## rock-salt lithium hydride, ε_[110] = +1.5%, uniaxial
MACE-MPA-0 (machine-learned potential) results
softest optical mode frequency at q = 0 (negative if unstable): 637.5 cm⁻¹

## nickel (Ni) [Fm-3m]
DFT-PBE results
remark: doubtful
mass density: 8.947 g cm⁻³
observed: density = 8.9 g/cm³ (fcc, 298 K)

## C6NbSi5 [P3m1]
MACE-MPA-0 (machine-learned potential) results
softest optical mode frequency at q = 0 (negative if unstable): 87.09 cm⁻¹

## Ag3As2Cl2Sb [Fmm2], at 3 gigapascals
PBE+D3(BJ) results
remark: doubtful
mean density of states in a window of roughly ±0.2 eV centred on E_F: 0.268 states/eV per atom

## Au2In3Sn [R3m]
DFT-PBE results
remark: doubtful: it includes the strain energy of another functional's geometry
enthalpy of formation: -0.21 eV atom⁻¹

## AuGaMg [I-4m2]
PET-MAD-S 1.6 (machine-learned potential) results
enthalpy of formation: -0.11 eV atom⁻¹

## WC-type niobium nitride
DFT-PBEsol results
remark: without LO-TO splitting
highest Γ-point phonon frequency: 550 cm⁻¹

## ClCsO3 [Pnma], +1.2% biaxial strain parallel to (001)
PET-OMat-S (machine-learned potential) results
E_strain: 0.301 meV atom⁻¹
average of the two in-plane principal stresses (tension taken as positive): 0.164 GPa

## CaO6PbZr2 [P4/mmm]
DFT-PBEsol results
enthalpy of formation: -2.86 eV atom⁻¹

## GeSiN2O [Cm], -2.25% biaxial strain in the (001) plane
HSE06@PBE results
calculated min. direct gap: 5.242 eV

## Cu2O5Zn3 [R3m]
SevenNet-0 (machine-learned potential) results
average volume per atom: 12.1 Å³ per atom

## K2NiO2 [I4/mmm], -2.4% biaxial strain parallel to (001)
PW91 results
average volume per atom: 19.5 Å³ per atom
observed: unstrained K2NiO2 (I4/mmm): volume = 20.06 Å³/atom (diffraction)